DFT results

crystal & space group & system & theory & result & measured \\
\hline
cubic VZn$_3$ & Pm$\bar{3}$m & - & SevenNet-0 (machine-learned potential) & volume 14.1 Å³ per atom & volume 14.24 Å³/atom (diffraction) \\
Ac4O4BrCl3 & I4mm & - & r2SCAN & volume 22.1 Å³ per atom & - \\
monoclinic CaMgH$_4$(100) & P2$_1$/m & 11.5 Å film & MACE-MPA-0 (machine-learned potential) & surface energy 0.85 J/m² & - \\
monoclinic BiSb$_3$SeTe$_5$ & Cm & - & PBE+D3 & computed gap between filled and empty levels 0.115 eV & - \\